First-principles data

## C13H14AgF3N2O5S (P-1, triclinic)
r²SCAN+rVV10 results
N 2p electron count per atom (filled states): 3.6
centroid of the occupied N 2p PDOS (E_VBM = 0): -5.09 eV
H 1s electron count per atom (filled states): 0.7
centroid of the occupied H 1s PDOS (E_VBM = 0): -6.03 eV
S 3p electron count per atom (filled states): 1.4
centroid of the occupied S 3p PDOS (E_VBM = 0): -7.00 eV

## ZrAgAl (Pnma, orthorhombic)
r²SCAN results
maximum ρλ over the transport axes: 44.1 ×10⁻¹⁶ Ω m²

## La2Pd17 (R-3m, rhombohedral)
r²SCAN results
reflectivity at 450 nm: 54 %
reflectivity at 550 nm: 55 %
reflectivity at 633 nm: 59 %
reflectivity at 650 nm: 60 %

## sodium superoxide (Pbca, orthorhombic)
r²SCAN results
DOS effective mass md* of the conduction band: 2.1 m_e
CB effective density of states at 300 K: 7.4e+19 per cm³
spacing of the two lowest conduction bands in the spin channel of the CBM: 0.25 eV
energy distance to the bottom of the conduction band of opposite spin: 4.41 eV
hole effective mass mh*: 5.1 m_e
valence band DOS mass: 5.1 m_e

## Ho7Rh3 (P6_3mc, hexagonal)
r²SCAN results
width of the hyperbolic frequency range: 0.00 eV
average interband contribution to Im(ε) in the 800–2500 nm range: 45

## Hf4RhZn (P4/mmm, tetragonal)
r²SCAN results
wavelength of the dip in R(λ): 700 nm
reflectance at the dip: 46 %

## Rb3Ce2CdS6 (C2/m, monoclinic)
r²SCAN+rVV10 results
Ce 5d partial density of states at the Fermi level per eV per Ce atom: 0.005
Ce 4f partial density of states at the Fermi level per eV per Ce atom: 5.34
Cd 4d partial density of states at the Fermi level per eV per Cd atom: 0.00
S 3p partial density of states at the Fermi level per eV per S atom: 0.003

## BaAgMgF6 (C2/m, monoclinic)
r²SCAN results
effective electron mass in the b direction: 7.5 m_e

## Mn2Sn(PO4)3 (R-3c, rhombohedral)
r²SCAN+U results
shortest P–O distance: 1.50 Å
shortest Mn–O distance: 1.98 Å
shortest Sn–O distance: 2.10 Å

## CsAuSeS2 (C2/c, monoclinic)
r²SCAN+rVV10 shifted to the HSE06 gap results
long-wavelength refractive index: 2.36
ε∞: 5.56
n at 589 nm: 2.54
zero-frequency electronic birefringence Δn(0): 0.286
refractive-index anisotropy at 589 nm: 0.380
energy at which direct absorption first reaches 1 per micrometre: 2.73 eV

## HfZr2Ir2In3 (Amm2, orthorhombic)
r²SCAN results
CIE L*: 80
CIELAB a*: -2
CIE b*: 5
CIELAB chroma C*: 5

## La8Co4Au (C2/m, monoclinic)
r²SCAN results
DOS at EF with SOC: 0.74 per eV per atom

## TiPdCu4 (F-43m, cubic)
r²SCAN results
interband contribution to ε2 at 0.5 eV: 89
interband contribution to ε2 at 0.75 eV: 61
interband contribution to ε2 at 1 eV: 42
interband contribution to ε2 at 1.25 eV: 42
interband contribution to ε2 at 1.5 eV: 22
interband contribution to ε2 at 2 eV: 22

## HfPd2Zn (Fm-3m, cubic)
r²SCAN results
absorption cross section per unit volume of a small sphere in water from 400 to 700 nm: 24 μm²/μm³
absorption cross section per unit volume of a small sphere in water from 700 to 1350 nm: 4.6 μm²/μm³

## Zr6Rh16Si7 (Fm-3m, cubic)
r²SCAN results
ωp: 2.31 eV
r.m.s. Fermi speed: 2.41 ×10⁵ m/s
ρ0 × λ: 24.6 ×10⁻¹⁶ Ω m²

## La2Pt6Sn (C2/m)
r²SCAN results
La 5d electron count per atom (filled states): 2.1
DOS-weighted average of E − EF over occupied La 5d states: -3.35 eV
La 4f electron count per atom (filled states): 0.2
DOS-weighted average of E − EF over occupied La 4f states: -2.57 eV
Pt 5d electron count per atom (filled states): 9.0
DOS-weighted average of E − EF over occupied Pt 5d states: -3.33 eV

## Rh5Pt (Cmmm, orthorhombic)
r²SCAN results
11 component of the elastic stiffness tensor in Voigt notation: 434 GPa
12 component of the elastic stiffness tensor in Voigt notation: 204 GPa
13 component of the elastic stiffness tensor in Voigt notation: 205 GPa
22 component of the elastic stiffness tensor in Voigt notation: 431 GPa
23 component of the elastic stiffness tensor in Voigt notation: 205 GPa
33 component of the elastic stiffness tensor in Voigt notation: 434 GPa

## NaCrP2S6 (P2_1/c, monoclinic)
r²SCAN results
dE_g/dP: -66.6 meV/GPa
calculated volume deformation potential of the band gap aV: 0.74 eV
calculated derivative of the smallest direct gap with respect to ln V: 0.73 eV
logarithmic volume derivative of the magnetic moment: 0.06
bulk modulus (K): 11.1 GPa

## MgRhSi (Pnma, orthorhombic)
r²SCAN results
Re εr at 633 nm wavelength: -4.8
imaginary part of the dielectric function at 633 nm: 18

## Ir12In2Si7 (P-6, hexagonal)
r²SCAN results
N(EF): 0.35 per eV per atom

## Fe2Pt9Zn (P4/mmm, tetragonal)
r²SCAN results
logarithmic volume derivative of the magnetic moment: 0.32
bulk modulus (K): 245 GPa

## Y3ONTe2 (Pnma)
r²SCAN results
shortest Y–N distance: 2.13 Å
shortest Y–O distance: 2.20 Å
shortest Y–Te distance: 3.05 Å

## xenotime holmium phosphate
r²SCAN results
remark: 4f levels left out
calculated derivative of the smallest direct gap with respect to ln V: -7.95 eV
bulk modulus (K): 155 GPa
experimental value: bulk modulus = 152 GPa (zircon, single crystal, 300 K, high-pressure single-crystal XRD)

## FrFeVF6 (Imma, orthorhombic)
r²SCAN+U results
cell volume per atom: 16.3 A^3/atom